First-principles data

Compound	Symmetry	Case	Method	Remark	Result	measured
Pt9AuCu2	P4/mmm	-	SOGGA	-	density of electronic states g(E) within roughly 0.4 eV on either side of the Fermi level 0.937 states/eV per atom	-
strontium gallium tantalum oxide SrGaTaO₅	#15	(1 1 0) slab, slab thickness = 10.4 Å	N12-SX	-	E_vac − E_VBM 6.8 eV	-
Au-Cu-Sn compound AuCuSn₂	#1	-	r2SCAN	-	a-axis lattice constant 4.222 Å; lattice parameter b 5.343 Å; length of lattice vector c 11.29 Å	-
Ba-Pt-Cu compound BaPtCu	#187	Sr substituting for Ba, 1-in-8 replacement	r2SCAN	-	energy of substitution 0.0 eV	-
Mn2VPO7	Cm	-	r2SCAN	-	a-axis lattice constant 6.437 Å; lattice parameter b 8.582 Å; length of lattice vector c 4.806 Å	-
CoVS3	P21/m	(100) surface, 17.5 Å film	HSE06	-	density of electronic states g(E) within roughly 0.2 eV on either side of the Fermi level 0.254 states/eV per atom	-
Ru-Ir-Cu compound RuIrCu	-	(101) film, roughly 10 Å in thickness, outermost Cu sites occupied by Ag	HISS	-	density of electronic states g(E) within roughly 0.2 eV on either side of the Fermi level 0.633 states/eV per atom	-
Ca-Ag-Ga-Al compound Ca₂Ag₃Ga₄Al	#115	neutral Ag vacancy (8-fold site), pure-element reservoirs, 30-atom supercell	r2SCAN	-	defect formation energy 1.2 eV	-
Ba₂CuO₂F₂	#139	-	HSE12	-	density of electronic states g(E) within roughly 0.4 eV on either side of the Fermi level 0.085 states/eV per atom	-
lead cadmium selenide PbCd₅Se₆	#146	-	DSH+SOC	-	calculated maximum bandgap in the neighbourhood of the Fermi energy 1.524 eV; calculated HOMO-LUMO gap 1.524 eV	-
hafnium zirconium nitride HfZr₇N₈	#12	-	PBEsol	-	density of electronic states g(E) within roughly 0.4 eV on either side of the Fermi level 0.327 states/eV per atom	-
Ba-Ca-Zn-Sn compound BaCaZn₂Sn₂	#164	(11-20) slab, slab thickness = 7.0 Å	PET-MAD-S 1.6 (machine-learned potential)	-	surface energy γ 0.8 J/m2	-
CaZnHf2N4	Cmcm	Li substituting for Zn, 1 in 4	HSE06	doubtful: it includes the strain energy of another functional's geometry	energy of substitution 0.2 eV	-
calcium silver copper arsenide Ca₂AgCu₄As₃	#115	neutral Ca vacancy, pure-element reservoirs, 30-atom supercell	PET-MAD-S 1.6 (machine-learned potential)	-	defect formation energy 3.5 eV	-
BaMnIrAs2	I-4m2	-	SevenNet-0 (machine-learned potential)	not the ground state; without LO-TO splitting	highest phonon wavenumber at q = 0 (without LO–TO splitting) 207 1/cm	-
potassium strontium niobium oxide KSrNb₂O₆	#65	N substituting for O (site 1 of 2), 1-in-18 replacement	BEEF-vdW	doubtful: it includes the strain energy of another functional's geometry	energy of substitution 3.1 eV	-
lanthanum niobium oxide LaNbO₄	#36	-	HSE06	-	cell volume per atom 14 Å³ per atom	LaNbO4 (C2/c): volume 13.85 Å³/atom (diffraction)
potassium strontium tin chloride K₂SrSnCl₆	#146	Ba substituting for K (site 2 of 2), 1-in-6 replacement	LDA	doubtful: it includes the strain energy of another functional's geometry	energy of substitution -0.3 eV	-
scandium zirconium selenide ScZr₄Se₈	#166	neutral Sc interstitial, pure-element reservoirs, 26-atom supercell	HSE06	doubtful: it includes the strain energy of another functional's geometry	defect formation energy -1.5 eV	-
L21 NbCo₂Al	-	neutral Co antisite on the Nb site, supercell of 32 atoms	HSE06	doubtful: the average over energy may be far from the value at the Fermi level itself, and can even change the other way	electron spin polarization in an energy window around E_F 31.07 %	-
Ba-Pd-Zn-Ga compound Ba₂PdZn₃Ga₄	#115	neutral Pd antisite on the Zn site (4-fold site), supercell of 30 atoms	HSE06	-	density of electronic states g(E) within roughly 0.4 eV on either side of the Fermi level 0.387 states/eV per atom	-
Pt₅S₄Se₆	#164	neutral S interstitial, supercell of 45 atoms	optB88-vdW	-	calculated HOMO-LUMO gap 0.022 eV	-
infinite-layer CaCuO₂	-	neutral Li interstitial, supercell of 32 atoms	LDA	-	density of electronic states g(E) within roughly 0.4 eV on either side of the Fermi level 0.163 states/eV per atom	-
Bi₄SeS₂	#166	-	PBEsol+D3(BJ)	-	density of electronic states g(E) within roughly 0.4 eV on either side of the Fermi level 0.202 states/eV per atom	-
Au-Ag compound AuAg	#51	(1 1 0) slab, slab thickness = 12.2 Å	HSEsol	doubtful: it includes the strain energy of another functional's geometry	surface energy γ 1.2 J/m2	-
hexagonal U₃O₈	-	Hf substituting for U, 16.7% Hf-doped	mTASK	-	M_tot per cell 2.002 μB; maximum spin magnetic moment on a single atom 0.718 μB	-
scandium cobalt antimonide ScCo₄Sb₂	#136	(1 0 0) slab, slab thickness = 10.9 Å	BEEF-vdW	doubtful: it includes the strain energy of another functional's geometry	surface energy γ 1.3 J/m2	-
Ti-Mo-Ru compound Ti₂MoRu	#123	-	OFR2	-	density of electronic states g(E) within roughly 0.4 eV on either side of the Fermi level 0.876 states/eV per atom	-
manganese ruthenium arsenide MnRu₂As	#123	neutral As antisite on the Ru site, pure-element reservoirs, 32-atom supercell	r2SCAN+rVV10	doubtful: it includes the strain energy of another functional's geometry	defect formation energy 2.1 eV	-
CuC2NH2Br	-	sheet	r2SCAN	-	a-axis lattice constant 3.843 Å; lattice parameter b 8.534 Å; thickness between the outermost atoms 4.009 Å	-
YF3	P-3c1	neutral Li interstitial, 24-atom cell	PBEsol	-	M_tot per cell 1 μB; maximum spin magnetic moment on a single atom 0.115 μB	-
lanthanum iridium tin antimonide LaIr₂SnSb	#129	-	MACE-MPA-0 (machine-learned potential)	-	min. optical phonon freq. at Γ (imag. as negative) 37.89 1/cm	-